First-principles data

Ca1 O4 Sc1 Tb1 [Pnma], V_O
functional: the study of a defect (r²SCAN, against HSE06's band edges)
formation energy of V_O at midgap in the O-poor limit: -2.00 eV

O8 Pb2 Ti3 [C2/m]
functional: r2SCAN meta-GGA
bulk modulus K: 76 GPa

Ag2 Sb2 Y5(201) [Cmce]
functional: r²SCAN+rVV10
work function: 3.36 eV

As8 Na2 Sn2 Zn7 [P-4m2]
functional: r²SCAN+rVV10
net magnetization: 0.00 μB/atom

Hg1 O3 Zr1 [Pnma]
functional: r2SCAN meta-GGA
shear modulus: 65 GPa
modulus of elasticity: 172 GPa

Cs1 S2 Sc1 [R-3m]
functional: r²SCAN+rVV10
theoretical density: 3.94 g/cm³
cohesive energy Ec: 4.80 eV per atom

As3 Ga1 In2 [P3m1]
functional: HSE06 hybrid DFT
computed band gap: 0.33 eV

Co2WN3 [Imm2]
functional: r2SCAN meta-GGA
net magnetization: 0.00 μB/atom

Be2 S3 Zn1 [Cmc21]
functional: r2SCAN meta-GGA
net magnetization: 0.00 μB/atom

Sr3BiN [Pm-3m]
functional: r²SCAN+rVV10
V/N: 28.1 A^3/atom

As1 Cd1 Cs1 [P-6m2]
functional: r²SCAN+rVV10
bulk modulus K: 30 GPa

SbSe2 [C2/m], pH: 0, window: potential
functional: a Pourbaix diagram (r²SCAN+rVV10, with tabulated energies of ions and oxides)
ΔG_pbx (pH 0, 0 V): 0.06 eV per atom
mole fraction of constituent elements other than O and H leached or evolved as gas at 0 V, pH 0: 17 %
Pilling–Bedworth ratio for the O-containing solids formed at pH 0 and 0 V: 0.0
lower potential limit of aqueous stability at pH 0: 0.06 V
highest potential for aqueous stability at pH 0: 0.28 V

GeS [P21/m]
functional: r²SCAN+rVV10
computed minimum direct band gap: 0.85 eV
measured: GeS (Pnma): smallest direct gap = 1.6 eV (single crystal, room-temperature absorption)

BaCaPt4 [F-43m]
functional: DFT (PBEsol)
theoretical density: 13.63 g/cm³
DOS(EF): 0.80 per eV per atom

Ge20 Hg1 I3 Sb3 [Pm-3n]
functional: r²SCAN+rVV10
bulk modulus K: 67 GPa

Bi1 Mo1 O5 Tl1 [P-1]
functional: DFT (PBEsol)
formation enthalpy: -1.57 eV per atom